Calculated properties

formula, space group, system, lab value, theory, remark, result
TiZrGe2, Amm2, -, -, AM05, -, density of states within about 0.2 eV of the Fermi level 0.423 states/eV per atom
PtPdBr8, Imm2, -, -, PBE, -, density of states within about 0.2 eV of the Fermi level 0.884 states/eV per atom
beta-tungsten diphosphide, -, +1.2% uniaxial deformation along [100], -, PW91, -, density of states within about 0.2 eV of the Fermi level 0.182 states/eV per atom
Co3Fe, Pm-3m, -, -, r²SCAN, -, density of states within about 0.2 eV of the Fermi level 0.588 states/eV per atom; mean Fermi velocity 4.745 10⁵ m/s; spin polarisation near the Fermi level -57.89 %; shear modulus (Hill average) 68.79 GPa; Young's modulus (Hill average) 185.2 GPa; elastic constant C11 232.6 GPa
NiW5, Cmmm, P = 7.5 GPa, -, PBE, -, density of states within about 0.2 eV of the Fermi level 0.796 states/eV per atom
Pd5Hf, F-43m, -, -, rSCAN, -, density of states within about 0.2 eV of the Fermi level 0.673 states/eV per atom
hcp cobalt metal, -, biaxially strained by -0.8% in the (0001) plane, "unstrained Co (P63/mmc): ordered moment = 1.71 μB (powder, for Co)", PBE, -, "density of states within about 0.2 eV of the Fermi level 0.888 states/eV per atom; mean Fermi velocity 3.388 10⁵ m/s; spin polarisation near the Fermi level -64.75 %; largest spin moment on one atom 1.655 μB; energy relative to the unstrained cell 2.053 meV/atom; mean in-plane stress, positive in tension -4.008 GPa"
TaBaO3, P4/mmm, P = 4 GPa, -, PBEsol, -, density of states within about 0.2 eV of the Fermi level 0.230 states/eV per atom
PtCoFe, C2/m, "+3% biaxial strain parallel to (100), zero out-of-plane strain", -, rSCAN, -, density of states within about 0.2 eV of the Fermi level 0.768 states/eV per atom; spin polarisation near the Fermi level -63.48 %; largest spin moment on one atom 3.108 μB
NiPtSi2, Pmn2_1, -0.5% uniaxial deformation along [010], -, LAK, -, density of states within about 0.2 eV of the Fermi level 0.247 states/eV per atom
Al2GaSr2Ge, Pmm2, biaxially strained by +1.5% in the (100) plane, -, PBE, -, density of states within about 0.2 eV of the Fermi level 0.352 states/eV per atom
MoTi, Cmmm, -, -, r²SCAN, -, density of states within about 0.2 eV of the Fermi level 1.122 states/eV per atom; mean Fermi velocity 4.601 10⁵ m/s; energy relative to the Pmm2 structure 7.04 meV/atom
Ta3Si5, Pmmm, -, -, PBEsol, -, density of states within about 0.2 eV of the Fermi level 0.357 states/eV per atom
TaNbO4, Cmmm, -, -, PBE, -, density of states within about 0.2 eV of the Fermi level 0.503 states/eV per atom
LiAg2, P-62m, -1.2% uniaxial strain along [1-100], -, PBE, "doubtful: the k-mesh, or the interpolation on it, may be too coarse", density of states within about 0.2 eV of the Fermi level 0.249 states/eV per atom
B2 CoAl, Pm-3m, -, -, AM05, -, density of states within about 0.2 eV of the Fermi level 0.424 states/eV per atom; mean Fermi velocity 3.241 10⁵ m/s
CrSi2-type Al2W, -, -, -, LDA, -, density of states within about 0.2 eV of the Fermi level 0.727 states/eV per atom
AuLa2Ge3Si3, Amm2, P = 1 GPa, -, PBE, -, density of states within about 0.2 eV of the Fermi level 0.270 states/eV per atom
AlZnPdY, F-43m, keeping the ScPdZnAl lattice, -, LDA+SOC, -, density of states within about 0.2 eV of the Fermi level 0.381 states/eV per atom; mean Fermi velocity 5.814 10⁵ m/s
NiCo2Pd, P2_1/m, biaxially strained by +2% in the (100) plane, -, PBEsol, -, "density of states within about 0.2 eV of the Fermi level 1.027 states/eV per atom; spin polarisation near the Fermi level -69.85 %; largest spin moment on one atom 1.759 μB; energy relative to the unstrained cell 11.19 meV/atom; mean in-plane stress, positive in tension 7.629 GPa"
Co4WAl, F-43m, -, -, PBEsol, -, density of states within about 0.2 eV of the Fermi level 1.303 states/eV per atom; spin polarisation near the Fermi level -12.75 %; largest spin moment on one atom 0.340 μB
OsNbLi2S6, R-3, -, -, PBEsol, -, density of states within about 0.2 eV of the Fermi level 0.708 states/eV per atom
B2 AlPd, -, -, -, r²SCAN+SOC, -, density of states within about 0.2 eV of the Fermi level 0.304 states/eV per atom; mean Fermi velocity 10.89 10⁵ m/s
rock salt hafnium monocarbide, -, -, "shear modulus = 193 GPa (300 K), Young's modulus = 424 GPa (rock salt), C11 = 500 GPa, C12 = 114 GPa (B1 NaCl, 298 K), C44 = 180 GPa (B1 NaCl, 298 K)", PBE, -, density of states within about 0.2 eV of the Fermi level 0.141 states/eV per atom; shear modulus (Hill average) 184.1 GPa; Young's modulus (Hill average) 439.1 GPa; elastic constant C11 505.8 GPa; elastic constant C12 103.7 GPa; elastic constant C44 173.6 GPa